Rb2SiF6 (rubidium fluosilicate) (#225) by PBEsol => shear modulus (Hill average) 8.94 GPa, Young's modulus (Hill average) 23.45 GPa, elastic constant C11 32.10 GPa, elastic constant C12 15.10 GPa, elastic constant C44 9.24 GPa
In (indium metal) (#139), -1.2% uniaxial strain parallel to [100] by MACE-MPA-0 (machine-learned potential) => volume 27.2 Å³ per atom [measured: unstrained In (I4/mmm): volume 25.49 Å³/atom (diffraction)]
magnesium zinc oxide (MgZnO2) (#115), biaxially strained by +1% in the (100) plane by SCAN => theoretical smallest direct gap 2.384 eV [measured: MgZnO2 (alloy, P63mc): band gap 4.5 eV (film)]
C54 titanium disilicide (#70), +0.75% uniaxial strain parallel to [010] by MACE-MPA-0 (machine-learned potential) => energy relative to the unstrained cell 0.580 meV/atom, uniaxial stress, positive in tension 1.771 GPa
BeTe (beryllium telluride) (#216), -1% uniaxial strain parallel to [111] by mBJ => hole mass (harmonic mean over directions) 0.323 m_e
zinc-blende CdS (F-43m) by revPBE+D3(BJ) => theoretical smallest direct gap 1.427 eV [measured: band gap 2.42 eV (sphalerite, 298 K)]
indium gallium phosphide (InGaP2) (#156), +2.4% uniaxial strain parallel to [0001] by LAK => volume 24.2 Å³ per atom
2H-MoSSe, biaxially strained by -1% in the (0001) plane by rev-vdW-DF2 => volume 18.8 Å³ per atom
NaAu2 intermetallic (#227) by LDA => volume 19.4 Å³ per atom [measured: volume 20.16 Å³/atom (diffraction)]
fcc niobium dihydride, +2.4% uniaxial strain parallel to [001] by r2SCAN => resistivity times mean free path, ρλ (in the basal plane) 8.644 10⁻¹⁶ Ω m², resistivity times mean free path, ρλ (along c) 7.418 10⁻¹⁶ Ω m², energy relative to the unstrained cell 2.666 meV/atom, uniaxial stress, positive in tension 4.568 GPa
AlB2-type tantalum diboride (#191) by PBEsol => bulk modulus 320 GPa [measured: bulk modulus 336.3 GPa (AlB2-type hexagonal, powder, equation of state from high-pressure X-ray diffraction)]
hafnium tungsten nitride (HfWN) (#156), lattice fixed to that of HfWC by r2SCAN => density of states within about 0.2 eV of the Fermi level 0.363 states/eV per atom, mean Fermi velocity 5.918 10⁵ m/s, Drude plasma energy (mean over directions) 5.119 eV, Drude plasma energy (in the basal plane) 4.705 eV, Drude plasma energy (along c) 5.859 eV, resistivity times mean free path, ρλ (mean over directions) 12.19 10⁻¹⁶ Ω m²